Formula & Symmetry & Case & experiment & Theory & Remark & Result \\
\hline
trigonal GaIn$_2$Sb$_3$ & P3m1, trigonal & - & - & DFT-PBE & doubtful & near-Fermi-level density of states (DOS, window half-width ≈ 0.4 eV) 0.052 states/eV per atom \\
rock salt sodium fluoride & Fm$\bar{3}$m, cubic & - & volume 12.44 Å³/atom (303 K, diffraction) & PET-MAD-S 1.6+D3(BJ) (machine-learned potential) & - & volume 11.9 Å³ per atom \\
fluorite calcium fluoride & - & oxygen substitutional on fluorine, substituted fraction x = 1/32 & - & DFT-PBEsol & - & substitution energy E$_{sub}$ 4.61 eV \\
Hf3ZrO8 & P-4m2 & - & - & DFT-PBEsol & - & a 3.570 angstrom; lattice parameter c 10.31 angstrom \\
monoclinic NbTaO$_5$ & P2$_1$/m, monoclinic & (010) face, 7.7 Å thick film & - & DFT-PBEsol & - & mean nearest-neighbour distance 1.868 angstrom; film thickness (nucleus to nucleus) 6.294 angstrom; shortest interatomic distance 1.829 angstrom \\
SrBiO2Cl & Cmcm & (100) surface, 8.5 Å film & - & PBE+D3(BJ) & - & E$_{vac}$ − E$_{CBM}$ 4.15 eV \\
monoclinic PbBiBa$_2$O$_6$ & C2/m, monoclinic & - & - & DFT-PBE & - & formation enthalpy -1.75 eV/atom \\
trigonal In$_6$As$_5$Sb & P3m1, trigonal & neutral indium monovacancy (site 1 of 6), 36-atom supercell & - & DFT-PBEsol & - & mean outward relaxation of the nearest neighbours around the defect -0.351 angstrom; greatest distance moved by any host atom 0.474 angstrom \\